Computed values

Q: What does DFT (PBE) give for rhombohedral InGaNAs (R3m)?
A: The electronic density of states at the Fermi level N(EF) is 0.122 states/eV per atom.

Q: What does DFT (r2SCAN) give for In3AlP4 (P-43m) (-1.2% biaxial strain in the (001) plane)?
A: The average electron effective mass is 0.15 m_0.

Task: estimate the PBE+D3(BJ) result for trigonal HgAl2SiO6 (P-3m1).
Answer: volume per atom 11 A^3/atom

Task: estimate the DFT (PBE) result for CoFe (P-6m2) (remark: doubtful).
Answer: formation enthalpy 0.2 eV/atom

Task: estimate the MACE-MPA-0 (machine-learned potential) result for wurtzite InSb (remark: without LO-TO splitting).
Answer: highest Γ-point phonon frequency 173 1/cm
Experiment gives InSb (zincblende, F-43m) a highest zone-centre phonon of 179.6 cm⁻¹ (300 K, polarized micro-Raman).

Task: estimate the DFT (r2SCAN) result for rhombohedral ordered Sn1.5Ge1.5As4 (R-3m) (at a pressure of 1 GPa).
Answer: electronic density of states near the Fermi level (within about 0.4 eV) 0.500 states/eV per atom

Q: What does MACE-MPA-0 (machine-learned potential) give for rhombohedral La4Zr3O12 (R-3)?
A: The volume per atom is 14 A^3/atom.

Q: What does DFT (LDA) give for monoclinic SnSi5C4Ge2 (Cm) (remark: doubtful: it includes the strain energy of another functional's geometry)?
A: The formation enthalpy is 0.4 eV/atom.

Q: What does PW91 give for a free-standing 2D crystal of HfSSe?
A: The calculated energy band gap is 0.8 eV.

Q: What does DFT (r2SCAN) give for trigonal VMoN2 (P3m1) (biaxial ε∥ = -1.5%, (0001) plane)?
A: The electronic density of states near the Fermi level (within about 0.2 eV) is 0.361 states/eV per atom.

Q: What does SevenNet-l3i5 (machine-learned potential) give for rhombohedral PbHgF3 (R3c)?
A: The volume per atom is 18 A^3/atom.

Q: What does DFT (PBEsol) give for trigonal Lu2O2Se (P-3m1)?
A: The lowest q = 0 optical phonon frequency ν_opt (minus sign if imaginary) is 104.5 1/cm and the mean clamped-ion dielectric constant is 5.635.

Q: What does PBE+U give for orthorhombic CrVO4 (Cmcm)?
A: The net magnetization is 0.5 μB/atom.

Task: estimate the DFT (PBE) result for tetragonal BaCaHf2O6 (I4mm).
Answer: average electron effective mass 0.59 m_0

Task: estimate the PET-OMAD-S (machine-learned potential) result for rhombohedral Ti8C5 (R-3m) (+1.5% [0001] uniaxial strain).
Answer: volume per atom 12 A^3/atom

Task: estimate the SevenNet-l3i5 (machine-learned potential) result for trigonal Li2MnO2 (P-3m1).
Answer: volume per atom 10 A^3/atom
Experimentally, it has a volume of 9.38 Å³/atom (diffraction).